ordered Mg₀.₁₂₅Cd₀.₅Zn₀.₃₇₅O (Pm), +2.4% strain applied along the [001] axis
functional: r2SCAN
electron effective mass m*: 0.14 m0

MnZnOS (P3m1)
functional: SevenNet-l3i5 (machine-learned potential)
mean atomic volume: 17.0 Å^3/atom

NaCl-type silver chloride
functional: PBE
⟨ε∞⟩: 4.985
directionally averaged long-wavelength refractive index: 2.233
birefringence Δn (ne − no): 0.000
measured: electronic permittivity 3.97, refractive index 2.07 (face centered cubic, at 600 nm)

ordered In₀.₅Ga₀.₅AlS₃ (P3̄m1)
functional: PBEsol
C13: 44.08 GPa
C33: 168.4 GPa
C44: 45.58 GPa
Poisson's ratio from the Hill-averaged bulk and shear moduli: 0.338
aggregate compressional wave velocity VP: 5.917 km/s
transverse wave speed cT in a polycrystalline solid: 2.925 km/s

TiO2 (P3121), +0.5% uniaxial strain along [0001]
functional: PBE
mean atomic volume: 20.1 Å^3/atom
measured: unstrained TiO2 (P42/mnm): volume 10.41 Å³/atom (diffraction)

AgIrCo₂ (P4/mmm)
functional: PBEsol
ρ_calc: 13.36 g/cm3
average nearest-neighbor distance: 2.611 Å
cell length a: 3.820 Å
c: 3.560 Å
average distance from the Ag site to its 12 nearest neighbors: 2.641 Å

Na₃BN₂ (P2₁/c), -1.6% biaxial strain parallel to (100)
functional: HSE06@PBE
theoretical Eg: 2.98 eV

ilmenite cadmium titanate, -2% biaxial strain parallel to (0001)
functional: PBEsol
static dielectric constant: 20.2
measured: unstrained CdTiO3 (R-3): static permittivity 27 (powder, in the basal plane, infrared reflectance)

V6ReO12 (R-3)
functional: PBE+U
total magnetic moment per atom: 0.05 μB/atom

lead selenide, 2D sheet, uniaxial strain of +1% in the sheet plane, transverse to the shortest primitive vector, no Poisson relaxation
functional: rVV10
theoretical Eg: 1.17 eV

PbSi₅C₆ (P3m1), -2.4% biaxial strain parallel to (0001)
functional: GFN1-xTB (tight binding)
mean atomic volume: 11.7 Å^3/atom

ScBiFe2O6 (R3)
functional: LDA
total magnetic moment per atom: 0.00 μB/atom

W₅Mo₂N₇ (P6̄m2), +1% strain applied along the [0001] axis
functional: r2SCAN
cell length a: 2.853 Å
c: 20.42 Å
ρ_calc: 13.95 g/cm3
average nearest-neighbor distance: 2.174 Å
shortest N–neighbor distance in the first coordination shell: 2.141 Å
longest N–X distance (X = first-shell neighbor): 2.265 Å

cadmium zirconate (R3c)
functional: PBEsol
directionally averaged hole effective mass (harmonic mean): 2.265 m0
modulus of rigidity (Hill average): 66.76 GPa
aggregate Young's modulus Y (VRH): 177.9 GPa
C11: 297.9 GPa
C12: 159.8 GPa

tin dioxide (P4₂/nmc)
functional: PBE
remark: doubtful
mean atomic volume: 11.9 Å^3/atom
measured: SnO2 (P42/mnm): volume 11.97 Å³/atom (diffraction)

ScZnAlC₂ (P4̄m2), under an applied pressure of 12 GPa
functional: MACE-MPA-0 (machine-learned potential)
min. optical phonon freq. at Γ (imag. as negative): 136.4 1/cm